HSE06 run on Ta2W2Al (I4/mmm) finished: volume = 16.6 Å³/atom
LDA run on In2AsSb (R-3m) finished: volume = 24.2 Å³/atom
PET-OMat-S (machine-learned potential) run on Sc2Co3Ga (R-3m), -0.5% uniaxial strain along [1-100] finished: volume = 14.2 Å³/atom
PBEsol run on BaZnGa2Mg (I-4m2) finished: volume = 23.0 Å³/atom
PET-OMAD-S (machine-learned potential) run on TaZr2W2Mo (Amm2) finished: volume = 17.5 Å³/atom
HSE06 run on CaLiAs (I4/mmm) finished: volume = 21.9 Å³/atom
SG4 run on AgPS (Pnma), +2.4% biaxial strain in the (001) plane finished: volume = 20.3 Å³/atom
r2SCAN run on VWIrPt (Pmmm) finished: volume = 14.4 Å³/atom
WC run on HfPtO4 (I41md) finished: volume = 11.7 Å³/atom
sX-LDA run on LiSrP (P-6m2), +2.4% biaxial strain in the (11-20) plane finished: volume = 22.2 Å³/atom
PBEsol run on Co3Ga2B2 (Cmmm) finished: volume = 9.7 Å³/atom
rev-vdW-DF2 run on SiTe2 (Ibam) finished: volume = 34.1 Å³/atom
PET-OMAD-S (machine-learned potential) run on MgZn3Se2Te2 (Cm) finished: volume = 26.2 Å³/atom
WC run on K2LiYI6 (Fm-3m) finished: volume = 40.2 Å³/atom
EAM (force field) run on TiCu2 (P6/mmm) finished: volume = 14.0 Å³/atom
BEEF-vdW run on NbWGeC3 (P3m1) finished: volume = 13.2 Å³/atom
r2SCAN run on dicopper tin trisulfide (Imm2), +1% biaxial strain in the (001) plane finished: volume = 20.1 Å³/atom; vs experimental value: unstrained Cu2SnS3 (Cc): volume 20.06 Å³/atom (293 K, diffraction)
SevenNet-0 (machine-learned potential) run on Nb2CuCS2 (P3m1) finished: volume = 14.9 Å³/atom
LDA run on TiAl3-type Pd3In finished: volume = 15.3 Å³/atom
rSCAN run on aluminium thiophosphate (I-4), +1.5% biaxial strain in the (001) plane finished: volume = 22.9 Å³/atom; vs experimental value: unstrained AlPS4 (P222): volume 23.99 Å³/atom (diffraction)
HSE06 run on NiZn2 (P-3m1) finished: volume = 13.1 Å³/atom
r2SCAN+rVV10 run on ScPd5Al4 (P4/mmm) finished: volume = 14.8 Å³/atom
PET-OMat-S (machine-learned potential) run on Sc3Zr (P-6m2) finished: volume = 24.3 Å³/atom
optB88-vdW run on Ta2Nb2NiPd (P4mm) finished: volume = 16.4 Å³/atom